Computed values

With BEEF-vdW, we obtain for L12-ordered Pt₃Cr (+0.75% equibiaxial strain in (001)) a volume of 15.4 Å³ per atom. Measurements on unstrained Pt3Cr (Pm-3m) find a volume of 14.52 Å³/atom (diffraction).
Calculations on PbGe₃ (Cmcm, no. 63) with DFT (PBEsol) yield a formation energy of 0.17 eV per atom.
Calculations on ordered NbGa₀.₅Al₁.₅ (R3̄m, no. 166) (at a pressure of 9 GPa) with DFT-LDA yield a volume of 14.3 Å³ per atom.
With PET-MAD-S 1.6 (machine-learned potential), we obtain for GaAlPdBa (R3m, no. 160) (remark: without LO-TO splitting) a highest zone-center phonon frequency of 262 cm⁻¹.